Calculated properties

At the r2SCAN0 level, orthorhombic magnesium zinc sulfide (MgZn₂S₃) in Cmc2₁ shows a calculated largest gap near E_F of 4.915 eV and a calculated gap between the highest occupied and lowest unoccupied levels of 4.915 eV.

According to r2SCAN+SOC, the (112̄0) surface of trigonal intermetallic YScAu₂Ga₂ in P3̄m1 (4.4 Å thick) has a work function φ of 4.16 eV.

At the TM level, a neutral W vacancy defect (site 2 of 3) in monoclinic tantalum tungsten molybdenum nitride (TaW₃Mo₃N₇) in Cm (42-atom host supercell) shows a mean density of states in a window of roughly ±0.4 eV centred on E_F of 0.428 states/eV per atom.

According to optB88-vdW, the (001) surface of orthorhombic intermetallic RuRh₅Al₆ in Immm (12.6 Å thick) (remark: doubtful: it includes the strain energy of another functional's geometry) has a surface energy per unit area of 2.16 J/m^2.

According to r2SCAN meta-GGA, tetragonal intermetallic Pt₂CuAl in P4/mmm has a mean density of states in a window of roughly ±0.4 eV centred on E_F of 0.208 states/eV per atom.

According to vdW-DF-C09, monoclinic Br₂I₂LiMnNa in C2 has a magnetization M of 0.71 Bohr magnetons per atom.

At the r2SCAN+rVV10 level, the (101) surface of ZrMnGe2 in P4/nmm (10.4 Å film) shows a magnetization M of 0.89 Bohr magnetons per atom.

At the vdW-DF3-opt1 level, triclinic BiNbO₄ shows a calculated largest gap near E_F of 2.706 eV and a calculated gap between the highest occupied and lowest unoccupied levels of 2.706 eV. In the lab, it shows a band gap of 3.36 eV (powder, diffuse reflectance).

According to r2SCAN meta-GGA, monoclinic Br₂CdCl₄RbSb in C2 has a polycrystalline shear modulus in the Voigt-Reuss-Hill approximation of 4.84 GPa, a polycrystalline Young's modulus (Hill) of 13.06 GPa, a mixing energy relative to RbCdSbCl₆ and RbCdSbBr₆ in the P312 structure of -1.603 meV/atom, a Poisson's ratio (Hill) of 0.348, a longitudinal sound speed in the polycrystalline material of 2.495 km/s and a polycrystalline transverse sound velocity of 1.204 km/s.

At the r2SCAN meta-GGA level, a neutral Sr vacancy defect (site 1 of 2) in tetragonal strontium copper oxide (Sr₅Cu₂O₈) in I4/mmm (45-atom host supercell) shows a mean outward NN displacement Δr around the defect of 0.101 Å and a maximum atomic displacement in the host lattice of 0.321 Å.

According to HSE06 hybrid DFT, neutral O in an interstitial position in tetragonal intermetallic WMo₂Al in P4₂/mmc (32-atom host supercell) has a mean density of states in a window of roughly ±0.4 eV centred on E_F of 0.363 states/eV per atom.

According to HSE06 hybrid DFT, the (101̄0) surface of hexagonal intermetallic Ti₂CuAl₃ in P6₃/mmc (8.9 Å thick) has a mean density of states in a window of roughly ±0.2 eV centred on E_F of 0.348 states/eV per atom, an electron spin polarization in an energy window around E_F of -19.91 % and a largest atomic spin magnetic moment of 1.185 μB.

According to DFT (PBEsol), the (001) surface of filled beta-Mn-type Mo₃NPt₂ (3.4 Å thick) has a surface energy per unit area of 2.99 J/m^2.

According to DFT (PBEsol), the (100) surface of monoclinic intermetallic Fe₃Co₂Pt₄ in C2/m (7.9 Å thick) has a mean density of states in a window of roughly ±0.2 eV centred on E_F of 1.022 states/eV per atom, an electron spin polarization in an energy window around E_F of -52.50 % and a largest atomic spin magnetic moment of 3.050 μB.

At the r2SCAN+D3(BJ)-ATM level, a neutral Sc vacancy defect in tetragonal scandium palladium antimonide (ScPd₆Sb) in P4/mmm (32-atom host supercell) shows a mean density of states in a window of roughly ±0.4 eV centred on E_F of 0.485 states/eV per atom.

At the DFT (PBEsol) level, a neutral Au-on-Hf antisite in tetragonal intermetallic HfAu₂ in I4/mmm (27-atom host supercell, Hf-rich regime) shows a formation energy E_f of 2.42 eV.